formula & symmetry & case & method & remark & result & lab value \\
\hline
Sr$_{2}$PdO$_{3}$ & #71 & +3.6% biaxial strain in the (001) plane & r²SCAN & - & volume 16.0 Å³ per atom & unstrained Sr2PdO3 (Immm): volume = 15.10 Å³/atom (diffraction) \\
ZrS2 & - & sheet, on the lattice of SnS2 & MS2 & - & ionization energy 6.69 eV & - \\
Ti$_{2}$P$_{4}$Te & #187 & on the lattice of Ti2P4Se & LAK & - & electronic DOS in a window of about ±0.2 eV centered on the Fermi energy 0.419 states/eV per atom & - \\
MnAl & #221 & - & r²SCAN & - & magnetic moment 1.66 μ_B/atom & - \\
Hf2Ag & I4/mmm & - & GGA-PBEsol & without LO-TO splitting & highest Γ-point phonon frequency 162 cm^-1 & - \\
Li$_{2}$MnV$_{3}$O$_{8}$ & #160 & at 4 GPa & PW91 & - & conduction-band effective mass 1.67 m_e & - \\
Ag & Fm-3m & - & r²SCAN & - & isotropic aggregate V$_{S}$ 1.728 km s⁻¹; Debye temperature from elastic constants 224.1 K & transverse speed of sound = 1600 m/s, Debye temperature = 215 K (fcc) \\
SnSSe & #164 & - & PBE+D3(BJ) & - & volume 24.0 Å³ per atom & - \\
Sc4PtZn & C2/m & - & GGA-PBEsol & - & electronic DOS in a window of about ±0.2 eV centered on the Fermi energy 1.363 states/eV per atom & - \\
ZnTe & P63/mmc & - & GGA-PBEsol & - & electronic DOS in a window of about ±0.2 eV centered on the Fermi energy 0.279 states/eV per atom; avg. Fermi velocity v$_{F}$ 5.690 10⁵ m/s & - \\
ordered Sn$_{0.25}$Ge$_{0.25}$Si$_{0.5}$O$_{2}$ & #143 & at 6 GPa & GGA-PBE & - & volume 16.5 Å³ per atom & - \\
AgCuAl & #160 & - & GGA-PBE & - & volume 15.2 Å³ per atom & - \\
Ba$_{2}$InPO$_{6}$ & #123 & - & GGA-PBEsol & - & density 6.582 g cm⁻³; mean distance to the closest neighbouring atom 2.042 Å; a 4.054 Å; lattice constant c 7.926 Å; mean distance d$_{avg}$ of the 2 nearest atoms from the P site 1.566 Å & - \\
Co$_{4}$SiO$_{7}$ & #173 & - & PBE+U & - & a 7.790 Å; lattice constant c 4.717 Å & - \\
PbMg2S2Se & P3m1 & - & GGA-PBE & - & conduction-band effective mass 0.66 m_e & - \\
MoReS$_{2}$Te$_{2}$ & #44 & -1% biaxial strain in the (010) plane & PET-MAD-S 1.6 (machine-learned potential) & - & volume 21.6 Å³ per atom & - \\
ZrVMoSi6 & No. 3 & +1.6% biaxial strain in the (001) plane & PET-MAD-S 1.6 (machine-learned potential) & - & volume 14.3 Å³ per atom & - \\
fcc Pd & - & +0.5% uniaxial strain along [111] & MEAM (force field) & - & energy relative to the unstrained structure 0.217 meV per atom; uniaxial stress (tension positive) 0.945 GPa & - \\
ordered MoSe$_{0.75}$Te$_{1.25}$ & #156 & +1.12% shear strain between [1-100] and [0001] & rev-vdW-DF2 & - & mean distance to the closest neighbouring atom 2.640 Å; shortest Se nearest-neighbour distance 2.560 Å; maximum distance from Se to its first-shell neighbors 2.563 Å & - \\
Sr$_{3}$HfTiO$_{7}$ & #107 & +1.2% biaxial strain in the (001) plane & PBE0 & - & computed band gap E$_{g}$ 4.04 eV & - \\
PbZnTe$_{2}$ & #166 & at 3 GPa & GGA-PBEsol & - & computed band gap E$_{g}$ 0.00 eV & - \\
C & - & sheet, +0.5% uniaxial strain in its plane, at right angles to a shortest lattice vector & rSCAN & doubtful: the k-mesh, or the interpolation on it, may be too coarse; without LO-TO splitting & highest Γ-point phonon frequency 1618 cm^-1 & - \\
hcp Ir & P63/mmc & - & MACE-MPA-0 (machine-learned potential) & without LO-TO splitting & highest Γ-point phonon frequency 178 cm^-1 & - \\
TiMoN$_{2}$ & #187 & - & GGA-PBE & - & electronic DOS in a window of about ±0.2 eV centered on the Fermi energy 0.340 states/eV per atom; avg. Fermi velocity v$_{F}$ 2.039 10⁵ m/s & - \\
Ti$_{5}$NbN$_{6}$ & #164 & +1.5% uniaxial strain along [1-100] & GGA-PBEsol & - & electronic DOS in a window of about ±0.4 eV centered on the Fermi energy 0.431 states/eV per atom; energy relative to the unstrained structure 2.763 meV per atom; uniaxial stress (tension positive) 6.159 GPa & - \\
SrNb$_{2}$C$_{2}$ & #10 & -2% biaxial strain in the (001) plane & r²SCAN & - & electronic DOS in a window of about ±0.2 eV centered on the Fermi energy 0.536 states/eV per atom; energy relative to the unstrained structure 9.194 meV per atom; mean in-plane stress σ$_{∥}$ (positive = tensile) -3.986 GPa & - \\
Zn$_{2}$HfSnO$_{6}$ & #146 & -0.8% biaxial strain in the (10-10) plane & r²SCAN & - & conduction-band effective mass 0.31 m_e & - \\
Pd$_{4}$Se & #114 & +0.5% uniaxial strain along [001] & r²SCAN & - & volume 15.9 Å³ per atom & - \\
ordered InTe$_{0.5}$Se$_{0.5}$ & #160 & - & LDA & - & formation energy per atom -0.39 eV per atom & - \\
RuCoPtIr & #99 & on the lattice of RuCoPtNi & WC & - & electronic DOS in a window of about ±0.2 eV centered on the Fermi energy 1.063 states/eV per atom; avg. Fermi velocity v$_{F}$ 3.938 10⁵ m/s; spin polarization near the Fermi level -20.89 %; maximum atom-resolved spin moment 1.221 μB & - \\
Mn$_{3}$SeO$_{6}$ & #148 & - & GGA-PBE & - & volume 11.3 Å³ per atom & - \\
Cs$_{5}$Sr$_{2}$As$_{3}$ & #139 & +0.75% biaxial strain in the (100) plane & GGA-PBE & - & energy relative to the unstrained structure 0.327 meV per atom; mean in-plane stress σ$_{∥}$ (positive = tensile) 0.179 GPa & - \\